Within vdW-DF2, In$_4$PAsSb$_2$ (space group No. 121) (remark: doubtful: it includes the strain energy of another functional's geometry) is found to have a ΔH$_f$ of -0.09 eV/atom. Within DFT-PBEsol, PuSb (space group P63/mmc) is found to have a B$_0$ of 58 GPa. As measured, PuSb (Fm-3m) has a bulk modulus of 68 GPa. TiVO4 (space group Pmmm) was studied in DFT-r2SCAN (remark: doubtful: it includes the strain energy of another functional's geometry), where its ΔH$_f$ equals -2.99 eV/atom. Within AM05, Bi$_3$O$_4$Cl (space group No. 123) is found to have a volume of 17.4 Å³/atom. Measurements on Bi3O4Cl (C2/c) find a volume of 18.66 Å³/atom (293 K, diffraction). Within PET-OMat-S (machine-learned potential), Pt$_3$Mn$_4$ (space group No. 146) (remark: not the ground state) is found to have a C$_{44}$ of 49.89 GPa, a VRH Poisson's ratio of 0.396, an isotropic aggregate V$_P$ of 4.880 km/s, a v$_t$ (polycrystal) of 2.022 km/s and a Debye temperature (elastic) of 281.4 K. UPdSn (space group No. 191) was studied in LDA+SOC, where its density of states N(E) averaged over approximately E$_F$ ± 0.2 eV equals 2.024 states/eV per atom. Within DFT-HSE06, Sn3Ge5Se8 (space group P1) is found to have a calculated minimum vertical band gap of 1.470 eV. Cs$_2$InH$_5$ (space group No. 123) (ε = +2% along [110], all other strain components zero) was studied in DFT-PBEsol, where its orientationally averaged effective hole mass (harmonic average) equals 0.690 mₑ, its total energy per atom referenced to zero strain equals 0.259 meV/atom and its longitudinal stress in uniaxial tension (+) or compression (−) equals 0.447 GPa. Sc$_2$FeAg (space group No. 123) was studied in DFT-PBEsol, where its unit cell dimension a equals 3.100 Å, its unit-cell edge length c equals 7.024 Å, its density equals 6.239 g cm⁻³ and its average nearest-neighbor distance equals 2.733 Å. Within rSCAN, Zr$_2$Sn$_3$Se$_{10}$ (space group No. 12) is found to have a calculated VBM–CBM gap of 0.57 eV. Mn$_3$Ga$_2$Si (space group No. 65) was studied in r2SCAN+rVV10, where its ΔH$_f$ equals -0.23 eV/atom. Within PET-OMat-S (machine-learned potential), TiCoGa$_2$ (space group No. 63) (fixed ZrCoGa$_2$ cell) is found to have a modulus of rigidity (Hill average) of 36.25 GPa, an aggregate Young's modulus Y (VRH) of 95.49 GPa, a VRH Poisson's ratio of 0.317, an isotropic aggregate V$_P$ of 4.537 km/s, a v$_t$ (polycrystal) of 2.349 km/s and a Debye temperature (elastic) of 313.6 K. Within GFN1-xTB (tight binding), zirconium triselenide (space group No. 11) (under +0.75% shear between [010] and [100]) (remark: doubtful: it relaxed to a cell whose proportions differ from the given one's by over 8%) is found to have a total energy per atom referenced to zero strain of 0.105 meV/atom and a shear stress σ$_s$ of 0.187 GPa. Within DFT (LDA), Li$_2$GeSe$_3$ (space group No. 9) is found to have a calculated VBM–CBM gap of 1.56 eV. CsPF$_4$ (space group No. 5) was studied in DFT-r2SCAN, where its average nearest-neighbor distance at the 4-coordinate P site equals 1.700 Å. Within TASK, CsHfSb (space group P4/nmm) is found to have a density of states N(E) averaged over approximately E$_F$ ± 0.2 eV of 0.852 states/eV per atom. Within r2SCAN+D3(BJ), C$_6$H$_{14}$N$_4$O$_4$Te$_2$ (space group No. 2) (remark: doubtful) is found to have a conduction-band effective mass of 3.34 mₑ. UNi$_5$ (space group No. 216) (+1.5% biaxial strain parallel to (111)) was studied in DFT-r2SCAN, where its unit cell dimension a equals 6.733 Å, its density equals 11.57 g cm⁻³, its average nearest-neighbor distance equals 2.483 Å, its minimum first-shell distance around U equals 2.771 Å, its largest U–ligand distance in the first coordination shell equals 2.938 Å and its (111) out-of-plane strain equals -1.350 %. Experimentally, unstrained UNi5 (F-43m) has a density of 11.3 g/cm³. Experimentally, unstrained UNi5 (UNi5 type (AuBe5 type), cubic, F-43m) has a = 6.78 Å (X-ray diffraction). Within DFT-PBEsol, Ca2AgCuS2F2 (space group P-4m2) is found to have a ΔH$_f$ of -2.03 eV/atom. Within DFT-HSE06, Mg$_2$Pb$_3$Se$_3$S$_2$ (space group No. 44) (ε = +1.5% along [100], all other strain components zero) is found to have a calculated minimum vertical band gap of 1.453 eV, a total energy per atom referenced to zero strain of 1.604 meV/atom and a longitudinal stress in uniaxial tension (+) or compression (−) of 1.462 GPa. Sr$_8$SnPbO$_{12}$ (space group No. 148) (ε = +2% along [11-20], all other strain components zero) was studied in DFT-HSE06, where its energy at which optical absorption first reaches 10 per micrometre equals 4.395 eV, its reflectance (589 nm) equals 10.05 %, its index of refraction at 589 nm equals 1.929, its k at 589 nm equals 0.000, its index of refraction at 193 nm equals 2.352 and its k at 193 nm equals 0.463. Pb2ZnSnTe4 (space group P4/mmm) (at 1 GPa) was studied in DFT-HSE06, where its density of states N(E) averaged over approximately E$_F$ ± 0.2 eV equals 0.083 states/eV per atom. Within PBEsol+DMFT, Mn$_2$CoIn (space group No. 216) (+1.2% biaxial strain parallel to (001)) is found to have a calculated VBM–CBM gap of 0.00 eV. Within DFT-PBEsol, WTiCo$_8$Al$_2$ (space group No. 156) is found to have a net spin moment of 0.26 Bohr magnetons per atom.